Simulation summary

Within DFT-LDA, Co3TaTi2 (space group Cm) (remark: doubtful: it includes the strain energy of another functional's geometry) is found to have a formation enthalpy of -0.23 eV per atom.
Within Tersoff (force field), Ge3Si5 (space group Pmm2) ((001) in-plane biaxial strain of +1%) is found to have an E_strained − E_unstrained of 1.916 meV atom⁻¹ and an avg. in-plane stress (+ = tension) of 1.453 GPa.
HfTiC2 (space group C2/m) (+3.6% biaxial strain in the (100) plane) was studied in DFT (r2SCAN), where its mean atomic volume equals 12.0 A^3/atom.
Ag2GeMgS4 (space group I-4) was studied in DFT (PBEsol), where its theoretical band gap equals 1.09 eV.
TaNbP2 (space group Imm2) (+1% biaxial strain in the (001) plane) was studied in rev-vdW-DF2 (remark: without LO-TO splitting), where its highest-frequency Γ mode without LO–TO splitting equals 394 1/cm.
Within DFT (PBE), Al2LuO6Sc (space group I-42m) is found to have a reciprocal of the direction-averaged inverse hole effective mass of 1.128 m₀.
Within PBE+D3(BJ), Au2Ga2SSe3 (space group P3m1) is found to have a mean atomic volume of 22.0 A^3/atom.
Co2Pd (space group P-3m1) (+0.75% axial strain in the [0001] direction) was studied in DFT (PBE), where its density of states within about 0.2 eV of the Fermi energy equals 0.898 states/eV per atom, its mean Fermi velocity ⟨v_F⟩ equals 3.639 10⁵ m/s, its spin polarisation in the vicinity of the Fermi level equals -61.93 %, its highest spin moment of any atom equals 1.804 μ_B, its E_strained − E_unstrained equals 0.572 meV atom⁻¹ and its uniaxial stress (tension positive) equals 2.146 GPa.
wurtzite gallium monophosphide (space group P6_3mc) was studied in DFT (PBE) (remark: without LO-TO splitting), where its highest-frequency Γ mode without LO–TO splitting equals 354 1/cm. In experiments on GaP (F-43m), the highest zone-centre phonon is 364.2 cm⁻¹ (far-infrared ellipsometry).
AsCd2Cl (space group P3m1) ((0001) in-plane biaxial strain of -2.4%) was studied in DFT (PBE) (remark: without LO-TO splitting), where its highest-frequency Γ mode without LO–TO splitting equals 228 1/cm.
Within DFT (PBEsol), D019 Fe3Sn (space group P63/mmc) (+1% biaxial strain in the (0001) plane) is found to have a magnetic moment of 1.74 μ_B/atom. When unstrained Fe3Sn (P63/mmc) is measured, the saturation moment per atom is 1.7 μB (single crystal, 2 K, SQUID magnetometry).
Within DFT (PBEsol), InAl3O6 (space group R3) (+2.4% biaxial strain in the (0001) plane) is found to have a mean atomic volume of 9.8 A^3/atom.